Simulation summary

When a 2D slab of α-PtO2 [P-3m1, #164] (2 ML) is calculated with r2SCAN+D3(BJ), the IP is 7.27 eV.

When the (010) surface of marcasite-type RuSb2 [Pnnm] (16.7 Å film) is calculated with HSE06 (remark: doubtful: the step to a band edge, which was taken from another method's bands, may not hold here), the IP is 4.92 eV.

When a (001)-cut slab of KF (t ≈ 14 Å, outermost K atoms replaced with Ag) is calculated with HSE06@PBE, the IP is 7.74 eV.

We ran GGA-PBE on the (11-20) surface of α-GeTe (16.9 Å thick film) and found that its IP is 4.76 eV.

When a sheet of Bi2Te3 [R-3m] (1 layer) is calculated with HSE06, the IP is 5.75 eV. Experimentally, Bi2Te3 (R-3m) has an ionisation energy of 5.3 eV (photoemission threshold).

We ran GGA-PBEsol on the (100) surface of SiO2 [Pna21] (5.1 Å film) and found that its IP is 8.40 eV. As measured, SiO2 (amorphous) has an ionisation energy of 9.4 eV.

We ran GGA-PBEsol on the (11-20) surface of NaSnP [P63mc] (7.9 Å film) and found that its IP is 3.45 eV.

When the (11-20) surface of Pb2SeTe [R-3m, #166] (4.4 Å thick film) is calculated with GGA-PBEsol, the IP is 4.76 eV.

We ran HSE06 on the (111) surface of antifluorite Li2Se (6.9 Å thick film) and found that its IP is 5.28 eV.

When the (11-20) surface of wurtzite InN (5.4 Å thick film) is calculated with PBE+D3(BJ), the IP is 5.20 eV.

When the (0001) surface of SnO2 [P3221] (10.6 Å film) is calculated with r²SCAN, the IP is 7.84 eV. In experiments on SnO2 (rutile, P42/mnm), the ionisation energy is 8.5 eV.

When the (010) surface of orthorhombic Sr2Si [Pnma, #62] (7.7 Å thick film) is calculated with HSEsol, the IP is 2.90 eV.

We ran PW91 on the (10-10) surface of wurtzite BeO [P63mc, #186] (11.7 Å thick film) and found that its IP is 7.10 eV.

We ran GGA-PBEsol on the (11-20) surface of Ga2AlNP2 [P3m1] (3.6 Å film) and found that its IP is 5.81 eV.

We ran rev-vdW-DF2 on a 2D slab of BiSnSbTe4 [R3m, #160] (2 ML) (remark: doubtful) and found that its IP is 4.96 eV.

When a 2D slab of ZrHfS4 [C2/m, #12] (1 ML) is calculated with HSE06@PBE, the IP is 6.97 eV.